* Sn4S5Se2Te (P3m1): r2SCAN+D3(BJ) cell volume per atom 24.9 Å³ per atom
* MoRuSi (P-6m2): LDA cell volume per atom 13.5 Å³ per atom
* carbon bisulfide (CS2) (P4_2/mnm), (001)-plane biaxial strain: +0.75%: rVV10 cell volume per atom 25.7 Å³ per atom
* V5S4 (I4/m): PBEsol cell volume per atom 13.6 Å³ per atom [experimental value: volume 14.47 Å³/atom (diffraction)]
* CrPt6Pb (P4/mmm): revTPSS cell volume per atom 15.6 Å³ per atom
* Ag5Pt4Ni (Pmmm): MACE-MPA-0 (machine-learned potential) cell volume per atom 16.2 Å³ per atom
* Au4Ni2Li3 (C2/m): HSE06 cell volume per atom 14.4 Å³ per atom
* BaSnCl4 (P4/mmm): r2SCAN cell volume per atom 30.0 Å³ per atom
* Ag7Cu (R-3m), (0001)-plane biaxial strain: -3%: PBEsol cell volume per atom 15.5 Å³ per atom
* rutile-type tantalum(IV) oxide, uniaxial [100] strain of +1.5%: PBEsol cell volume per atom 11.7 Å³ per atom [experimental value: unstrained TaO2 (I41/a): volume 11.31 Å³/atom (diffraction)]
* Li6PO5I (F-43m), (001)-plane biaxial strain: +2%: MS0 cell volume per atom 11.5 Å³ per atom
* ruthenium tetraoxide (RuO4) (C2/c), under 2 GPa: PET-OMat-S+D3(BJ) (machine-learned potential) cell volume per atom 14.1 Å³ per atom
* AgCuSnTe3 (P2_1/m), uniaxial [100] strain of -1.6%: SevenNet-l3i5 (machine-learned potential) cell volume per atom 26.9 Å³ per atom
* CrFeRhGe (F-43m): PBEsol cell volume per atom 12.4 Å³ per atom
* BaCo2Si2 (I4/mmm): PET-OMat-S (machine-learned potential) cell volume per atom 19.0 Å³ per atom
* RbK2Cu3P2 (R-3m), +2.25% uniaxial strain along [11-20]: PBE0 cell volume per atom 24.6 Å³ per atom
* Ca3Mg2Li2P4 (P-3m1): MACE-MPA-0+D3(BJ) (machine-learned potential) cell volume per atom 19.3 Å³ per atom
* YTeF (P6_3/mmc): HSE06 cell volume per atom 24.5 Å³ per atom
* HfTaNb2Ni4Si8 (I4mm), treated as non-magnetic: PBEsol cell volume per atom 13.7 Å³ per atom
* SrMgNi4Sn2 (R-3m): SevenNet-l3i5 (machine-learned potential) cell volume per atom 18.0 Å³ per atom
* Sr2Pd3ZnGe4 (P-4m2), -1% uniaxial strain along [001]: HSE06 cell volume per atom 19.9 Å³ per atom
* C3H7NO2 (P-1), under 2 GPa: LDA cell volume per atom 7.1 Å³ per atom [experimental value: C3H7NO2 (P-1) at ambient pressure: volume 9.91 Å³/atom (diffraction)]
* MgAl2O4 spinel (Fd-3m), -0.5% biaxial strain in the (110) plane: rigid-ion Morse (force field) cell volume per atom 9.3 Å³ per atom [experimental value: unstrained MgAl2O4 (Fd-3m): volume 9.87 Å³/atom (diffraction)]
* Ga8TeSe4S3 (P3m1): HSE06+D3 cell volume per atom 24.6 Å³ per atom